Crystal & Symmetry & experimental value & Method & Volume per atom [Å³/atom] \\
\hline
In6As3Sb2P & P31m & - & PBEsol & 29.7 \\
GeP & C2/m & volume 20.75 Å³/atom (90 K, diffraction) & PET-OMat-S+D3(BJ) (machine-learned potential) & 19.5 \\
ordered W0.5Mo0.5SSe & Cm & - & PET-OMat-S+D3(BJ) (machine-learned potential) & 18.7 \\
In2GaSe2S & Cm & - & PBE+D3(BJ) & 26.8 \\
full-Heusler LiIrGa2 & - & volume 13.53 Å³/atom (diffraction) & r2SCAN & 13.7 \\
ordered In0.5Ga0.1Al0.4Sb & Pm & - & PBEsol & 31.8 \\
Co3NiSi2 & Pm & - & MACE-MPA-0 (machine-learned potential) & 10.7 \\
Cu3Al & Pmmn & - & SevenNet-0 (machine-learned potential) & 12.4 \\
Pb3Cd2Te5 & C2/m & - & PET-OMAD-S (machine-learned potential) & 30.6 \\
α-cristobalite SiO2 & P43212 & volume 14.27 Å³/atom (296 K, diffraction) & non-SCC DFTB (tight binding) & 13.5 \\
ordered Sr2TiTa0.5Nb0.5O6 & I4/mmm & - & MACE-MPA-0 (machine-learned potential) & 13.0 \\
ordered Hf0.5Zr0.25Ti0.25S2 & C2/m & - & MACE-MPA-0+D3(BJ) (machine-learned potential) & 21.1 \\
Cs3Rb2Ca2As3 & Imm2 & - & r2SCAN & 38.2 \\
TiSiO4 & P2/c & - & SevenNet-0+D3(BJ) (machine-learned potential) & 10.0 \\
LaNiBN & P4/nmm & volume 13.29 Å³/atom (diffraction) & r2SCAN & 13.0 \\
VGaO3 & R-3 & - & SevenNet-0 (machine-learned potential) & 10.4 \\
La2Pd4Zn3Ge3 & P6/mmm & - & PBEsol & 18.0 \\
Al2InGa3As6 & Cm & - & MACE-MPA-0+D3(BJ) (machine-learned potential) & 23.7 \\
AlScO3 & C2/m & AlScO3 (Pnma): volume 9.30 Å³/atom (283 K, diffraction) & MACE-MPA-0 (machine-learned potential) & 11.6 \\
AuYS2 & P3m1 & - & PET-OMat-S (machine-learned potential) & 24.7 \\
Sn & Cmce & Sn (I41/amd): volume 27.05 Å³/atom (diffraction) & MACE-MPA-0 (machine-learned potential) & 27.7 \\
Ag3Sn & Pmmn & volume 18.49 Å³/atom (diffraction) & PW91 & 19.6 \\
ordered SnSe0.5Te0.5 & R-3m & - & PBE & 30.2 \\
Ti2CN & R-3m & - & PET-MAD-S 1.6 (machine-learned potential) & 9.9 \\